Calculated properties

PET-MAD-S 1.6 (machine-learned potential) gives AuSbAsBr (P3m1) (under 2 GPa) a mean atomic volume of 23.6 Å^3/atom.

PBEsol predicts that Sr2HfZrO6 (Pmna) has a mean atomic volume of 13.6 Å^3/atom.

PET-OMat-S (machine-learned potential) predicts that TiBiFe2O6 (R3) (under 3 GPa) has a mean atomic volume of 11.9 Å^3/atom.

PET-MAD-S 1.6 (machine-learned potential) gives CdZn2S3 (R3) (under biaxial strain of -1% in the (0001) plane) a mean atomic volume of 21.1 Å^3/atom.

PET-OMAD-S (machine-learned potential) predicts that NaSrHg2 (Fm-3m) has a mean atomic volume of 27.4 Å^3/atom.

LDA gives RbLiTa2O6 (Pmm2) a mean atomic volume of 12.5 Å^3/atom.

PBEsol predicts that LaIr3Si2 (P6/mmm) (under 2.5 GPa) has a mean atomic volume of 16.4 Å^3/atom.

PBEsol gives Zr10AlGaSb6 (P-31m) a mean atomic volume of 20.6 Å^3/atom.

PET-OMAD-S (machine-learned potential) predicts that Sc3Nb3Bi2 (Amm2) (at 2 GPa) has a mean atomic volume of 19.9 Å^3/atom.

LDA predicts that Si5Ge3Sn2 (R3m) (uniaxially strained by +2.4% along [0001]) has a mean atomic volume of 23.0 Å^3/atom.

MACE-MPA-0 (machine-learned potential) gives Pb2HfGeN4 (Cm) (uniaxially strained by +1% along [100]) a mean atomic volume of 17.0 Å^3/atom.

PBEsol gives HCrSe2 (Cmcm) a mean atomic volume of 18.1 Å^3/atom.

PBEsol gives ruthenarsenite (RuAs) (uniaxially strained by -3% along [001]) a mean atomic volume of 14.9 Å^3/atom.

LDA predicts that TiVGe4 (F222) has a mean atomic volume of 14.5 Å^3/atom.

PBEsol gives Hf5CuSn3 (P63/mcm) (+1% biaxial strain in the (0001) plane) a mean atomic volume of 20.2 Å^3/atom.

PBEsol predicts that HfZrCN (P2_1/m) has a mean atomic volume of 12.0 Å^3/atom.

PBEsol gives Si3Ge2Sn (Imm2) (under biaxial strain of -1.2% in the (001) plane) a mean atomic volume of 22.7 Å^3/atom.

MACE-MPA-0 (machine-learned potential) gives CuAl4 (Ccce) a mean atomic volume of 17.0 Å^3/atom.

LDA predicts that GeO2 (P4_12_12) has a mean atomic volume of 13.8 Å^3/atom. Experiment gives GeO2 (P42/mnm) a volume of 9.20 Å³/atom (diffraction).

PBE predicts that BAlAs2 (Pmn21) has a mean atomic volume of 18.3 Å^3/atom.

PBE gives SrPbTi2O6 (P4/mmm) (under biaxial strain of +0.5% in the (001) plane) a mean atomic volume of 12.5 Å^3/atom.

LDA predicts that Ge3N4 (P31c) (-2.4% biaxial strain in the (0001) plane) has a mean atomic volume of 11.6 Å^3/atom.

MACE-MPA-0 (machine-learned potential) gives CuZnO2 (P3m1) a mean atomic volume of 12.1 Å^3/atom.

MS2 gives AgAl5Se8 (F-43m) a mean atomic volume of 21.6 Å^3/atom.

PBE gives PbRuO3 (Pm-3m) (at 10 GPa) a mean atomic volume of 12.0 Å^3/atom.

optB88-vdW gives LiMgSb (P4/nmm) a mean atomic volume of 22.1 Å^3/atom.

PBE+U gives Sr6Mn2Rh3O15 (R32) a mean atomic volume of 13.7 Å^3/atom.

PET-OMat-S (machine-learned potential) predicts that CoNiB (Fmmm) has a mean atomic volume of 8.6 Å^3/atom.

PET-OMat-S (machine-learned potential) predicts that IrPt2 (Immm) has a mean atomic volume of 15.2 Å^3/atom.

r2SCAN gives Ti2BiAlO6 (P4/mmm) a mean atomic volume of 11.9 Å^3/atom.

PBEsol predicts that Ni6GaSi2 (P-62m) has a mean atomic volume of 10.9 Å^3/atom.

RPBE gives Fe2CoPd (P4/mmm) (+1.6% uniaxial strain along [100]) a mean atomic volume of 13.2 Å^3/atom.